Simulation summary

PBEsol run on HgZnS₂ (R3m) finished: reciprocal of the direction-averaged inverse hole effective mass = 0.146 m_e
AM05 run on ZnCuAl₄O₈ (F4̄3m) finished: total magnetic moment per atom = 0.07 μB per atom
HSE06+D3(BJ) run on H₃Se₂ (P1) finished: effective mass of electrons = 0.47 m_e
vdW-DF3-opt2 run on L10 AuCu (P4/mmm), +0.8% uniaxial strain along [110] finished: electronic DOS in a window of about ±0.2 eV centered on the Fermi energy = 0.303 states/eV per atom, energy relative to the unstrained structure = 0.170 meV/atom, σ (uniaxial, tension positive) = 0.517 GPa
HSE06+D3 run on C14H24Pb2 (C2/m) finished: average nearest-neighbor distance at the 4-coordinate Pb site = 2.204 Å
HISS run on PtCu₆ (R3̄) finished: theoretical bandgap energy = 0.00 eV
PET-MAD-S 1.6 (machine-learned potential) run on Au₅Ge (C2/m) (remark: doubtful) finished: frequency of the lowest Γ-point optical mode (negative values denote imaginary frequencies) = 18.81 1/cm
HSE06 run on BaSrZr₂O₆ (R3m) finished: theoretical min. direct gap = 4.891 eV, reciprocal of the direction-averaged inverse hole effective mass = 1.284 m_e
r2SCAN run on Au3Cu (Pmmn), -1.6% biaxial strain in the (001) plane finished: mean atomic volume = 16.0 Å³ per atom [experiment: unstrained Au3Cu (Pm-3m): volume = 15.58 Å³/atom (diffraction)]
mBEEF run on L10 TiRh finished: electronic DOS in a window of about ±0.2 eV centered on the Fermi energy = 1.087 states/eV per atom, average Fermi velocity = 3.706 10⁵ m/s
HSE06 run on RbInTe (Cmcm) (remark: doubtful) finished: theoretical min. direct gap = 0.234 eV
PBEsol+DMFT run on Mo₃Ru₃Co₂ (Pmm2) finished: maximum PM-phase persistent d-shell moment = 0.414 μ_B, largest unscreened (instantaneous) d-shell local moment = 1.776 μ_B, quasiparticle mass renormalisation = 1.389
PBEsol+DMFT run on Hf₆ZrTiO₂ (P4/mmm) finished: maximum PM-phase persistent d-shell moment = 0.182 μ_B, largest unscreened (instantaneous) d-shell local moment = 1.625 μ_B, quasiparticle mass renormalisation = 1.056
HSE06 run on KLaSe₂ (R3̄m), with the lattice vectors of KSmSe₂ finished: theoretical bandgap energy = 2.84 eV
WC run on K₂O, 2D sheet finished: ionization potential (IP) = 1.67 eV
HSE06 run on Ga5Al2Sb7 (I-4m2) finished: theoretical bandgap energy = 1.04 eV
PET-OMat-S (machine-learned potential) run on K₄Ca₄AsP₃ (Amm2) finished: energy relative to the I4mm ordering = -0.086 meV/atom
HSE06+D3(BJ) run on AsSb (P6₃mc) finished: theoretical bandgap energy = 0.00 eV [experiment: AsSb (R3m): band gap = 0 eV (metallic, no gap)]
r2SCAN run on BaSn₂Te₃ (P3̄m1), ordering with P3̄m1 symmetry, 17% of pairs unlike finished: mean atomic volume = 36.1 Å³ per atom
vdW-DF3-opt2 run on Sn₃P₄ (P4̄3m) finished: effective mass of electrons = 0.30 m_e
HSE12 run on AuNi₂InSn₄ (P3̄m1), biaxial ε_∥ = +0.5%, (112̄0) plane finished: mean atomic volume = 20.6 Å³ per atom
PET-OMat-S (machine-learned potential) run on Ni₂CrTaO₆ (R3) (remark: without LO-TO splitting) finished: maximum zone-center phonon frequency (no LO-TO splitting) = 758 1/cm
PBEsol+DMFT run on NbGeO₄ (Cmmm), biaxial ε_∥ = -1%, (001) plane finished: maximum PM-phase persistent d-shell moment = 0.155 μ_B, largest unscreened (instantaneous) d-shell local moment = 1.433 μ_B, quasiparticle mass renormalisation = 1.163
r2SCAN run on NbS₂, 2D sheet, uniaxial strain of -1% in the sheet plane, transverse to the shortest primitive vector (remark: without LO-TO splitting) finished: maximum zone-center phonon frequency (no LO-TO splitting) = 406 1/cm